First-principles data

Neutral interstitial phosphorus in hexagonal WP (space group P-6m2) (P-rich environment, 36 atoms per supercell) was studied in PBEsol, where its formation enthalpy equals 5.37 eV.

Within HSE06@PBE, a neutral cadmium-on-magnesium antisite defect (next to 5 S and 1 Se) in monoclinic Mg3Cd3S4Se2 (space group Cm) (36-atom simulation cell) is found to have a calculated max. energy gap near EF of 1.329 eV and a calculated energy separation between the highest filled and lowest empty states of 1.329 eV.

A sheet of 2H-WS2 (space group P63/mmc) (3 layers) was studied in HSE06@PBE, where its VBM depth below vacuum equals 5.41 eV. Experimentally, WS2 (R3m) has an ionisation energy of 5.74 eV (film, 1 layer).

Within PET-OMat-S (machine-learned potential), hexagonal Pt3In2 (space group P63/mmc) is found to have a V/N of 19.4 A^3/atom.